Simulation summary

| formula | symmetry | system | method | remark | static εr | observed |
|---|---|---|---|---|---|---|
| TiSnO4 | I-4m2 | SL with (m, n) = (1, 1) | PBEsol | - | 44.5 | - |
| 3R-MoSe2 | R3m | - | PBE+D3(BJ) | - | 15.1 | MoSe2 (2H, P63/mmc): static permittivity 17.8 (in the basal plane, infrared reflectivity) |
| SiSe2 | Ibam | - | PBE+D3(BJ) | - | 7.0 | - |
| anatase TiO2 | I41/amd | - | PBE | - | 59.5 | static permittivity 31 (anatase, 298 K, at 1 MHz) |
| β-CsCl | - | - | PBE | - | 6.4 | CsCl (phase not stated): static permittivity 7.2 (single crystal, low frequency) |
| ordered MgTe0.5Se0.5 | P4/nmm | SL with (m, n) = (2, 2) | PBE | doubtful | 38.5 | - |
| Mg3AsP | P3m1 | SL with (m, n) = (1, 1) | PBEsol | - | 22.2 | - |
| WSeS | P-6m2 | SL with (m, n) = (2, 2) | PBE+D3(BJ) | doubtful | 12.7 | - |
| matlockite-type BaFI | - | - | r²SCAN | - | 9.2 | static permittivity 8.8 |
| ordered InI0.5Br0.5 | C2/m | SL with (m, n) = (2, 2) | PBEsol | doubtful | 40.5 | - |
| rock-salt CsBr | - | - | PBE | - | 6.2 | CsBr (CsCl type, Pm-3m): static permittivity 6.66 |
| YAlN2 | P3m1 | - | PBEsol | - | 12.5 | - |